DFT results

CoFe in Cmmm, at 2 GPa; DFT-PBEsol; cell volume per atom 10.8 A^3/atom; vs measured: CoFe (Pm-3m) at ambient pressure: volume = 11.66 Å³/atom (diffraction)
GeSiN2O in P21; SevenNet-0+D3(BJ) (machine-learned potential); cell volume per atom 12.8 A^3/atom
delta-titanium(III) nitride, +0.5% uniaxial strain along [110]; MEAM (force field); cell volume per atom 9.6 A^3/atom; vs measured: unstrained TiN (Fm-3m): volume = 9.49 Å³/atom (diffraction)
GaMn3Li2O8 in R-3m, at 16 GPa; DFT-r2SCAN; cell volume per atom 8.8 A^3/atom
VNb3O8 in Cmmm; DFT (LDA) (remark: doubtful); cell volume per atom 11.0 A^3/atom
ordered Si0.5Ge0.5 in Pmma; rSCAN; cell volume per atom 21.4 A^3/atom
cubic perovskite strontium tin oxide; DFT-PBEsol; cell volume per atom 13.4 A^3/atom; vs measured: SrSnO3 (Pnma): volume = 13.13 Å³/atom (diffraction)
CdH2 in Fm-3m; DFT-PBE; cell volume per atom 11.0 A^3/atom
NbTa2N3 in P-6, -2.25% biaxial strain in the (10-10) plane; SevenNet-l3i5 (machine-learned potential); cell volume per atom 11.4 A^3/atom
ordered PtSn0.5Si0.5 in Pmn21; rev-vdW-DF2; cell volume per atom 17.9 A^3/atom
zincblende aluminium arsenide in F-43m, -3% biaxial strain in the (001) plane; DFT-PBE; cell volume per atom 22.8 A^3/atom; vs measured: unstrained AlAs (F-43m): volume = 22.67 Å³/atom (diffraction)
SnRb2Br3I3 in Fmm2; DFT-PBE; cell volume per atom 42.1 A^3/atom